Computed values

r²SCAN run on CsMgBr3 (cesium magnesium bromide) (space group P63/mmc) finished: static relative permittivity = 7.8
GGA-PBE run on zinc-blende AlAs (space group F-43m), -1.5% biaxial strain in the (001) plane finished: static relative permittivity = 11.4 [experiment: unstrained AlAs (F-43m): static permittivity 10.06 (300 K)]
r²SCAN run on HfSi5N8 (space group R-3m) finished: static relative permittivity = 19.5
GGA-PBEsol run on α-rhombohedral boron finished: static relative permittivity = 9.7 [experiment: B (phase not stated): static permittivity 13 (at 0.5 MHz)]
GGA-PBE run on ceria (CeO2) finished: static relative permittivity = 31.8 [experiment: static permittivity 21]
GGA-PBE run on In2GaAlO6 (space group P-6m2) finished: static relative permittivity = 11.9
r²SCAN run on tetragonal strontium magnesium tungstate finished: static relative permittivity = 21.0
GGA-PBEsol run on Mg3STe2 (space group P3m1) finished: static relative permittivity = 8.0
r²SCAN run on stannite-type CuZn2GaS4, -1% axial strain in the [001] direction finished: static relative permittivity = 9.0
GGA-PBEsol run on tetragonal lead titanate (remark: doubtful) finished: static relative permittivity = 77.7 [experiment: static permittivity 190 (perovskite, practical ceramic, possibly modified)]
GGA-PBE run on MgZnO2 (space group R3m), biaxially strained by -4.5% in the (0001) plane, cell otherwise fixed finished: static relative permittivity = 6.8
PBE+D4 run on AlN (space group F-43m), +1.5% uniaxial strain along [111], other dimensions held finished: static relative permittivity = 8.5 [experiment: AlN (F-43m): static permittivity 8.07 (film, from the ellipsometric dielectric function)]
GGA-PBE run on Li2BiAsF12 (space group P-1) finished: static relative permittivity = 7.2
GGA-PBEsol run on KCaCO3F (space group P-6m2), -2.4% biaxial strain in the (0001) plane finished: static relative permittivity = 7.1
PBE+D3(BJ) run on HfZrS4 (space group P2/m), biaxially strained by +2% in the (100) plane, cell otherwise fixed (remark: doubtful) finished: static relative permittivity = 34.9
GGA-PBEsol run on NaCl (sodium chloride), +3% axial strain in the [111] direction finished: static relative permittivity = 6.0 [experiment: unstrained NaCl (halite, Fm-3m): static permittivity 5.9 (at 1 MHz)]